| crystal | space group | case | theory | result | measured |
|---|---|---|---|---|---|
| orthorhombic Lu2S3 | Pbcn | - | r2SCAN+rVV10 | calculated band gap 2.4 eV | Lu2S3 (R-3c): band gap = 3.2 eV |
| trigonal Al4Ni5Ge2 (0001) surface | P-3m1 | no spin | r²SCAN | γ_surf 0.8 J m⁻² | - |
| Ba3AgWO6F | P21 | (001) surface | r²SCAN | ionization energy 3.3 eV | - |
| orthorhombic VCsO3 | Pbcm | - | r²SCAN | net spin moment 0.0 μB/atom | - |
| orthorhombic GeS | Pnma | - | optB86b-vdW | density 4.20 g/cm3; signed distance to the hull of all other phases (positive above) -77 meV atom⁻¹ | density = 4.2 g/cm³ (orthorhombic, B16 type) |
| tetragonal Cd2Os2Zr3 | I4/mmm | - | r²SCAN | shear modulus 63 GPa; modulus of elasticity 162 GPa | - |
| cubic Os3ReV12 | Pm-3m | - | PBEsol | mean atomic volume 13 Å3/atom | - |
| Sr2GeO4 | I4/mmm | - | r²SCAN | shear modulus 81 GPa; modulus of elasticity 201 GPa | - |
| Zr5Al2C3 | R-3m | - | r²SCAN | lowest formation energy of an AB + BA antisite defect pair 3.21 eV | - |
| CaSiO3 | I4/mcm | - | r²SCAN | self-trapping energy EST of a hole 0.28 eV; position of the hole polaron level relative to the valence band edge 1.21 eV | - |
| RbNb3Mo2O14 | R-3m | (0001) surface | r²SCAN | ionization energy 6.0 eV | - |
| tetragonal MgLi2F4 | P4122 | - | r²SCAN | net spin moment 0.0 μB/atom | - |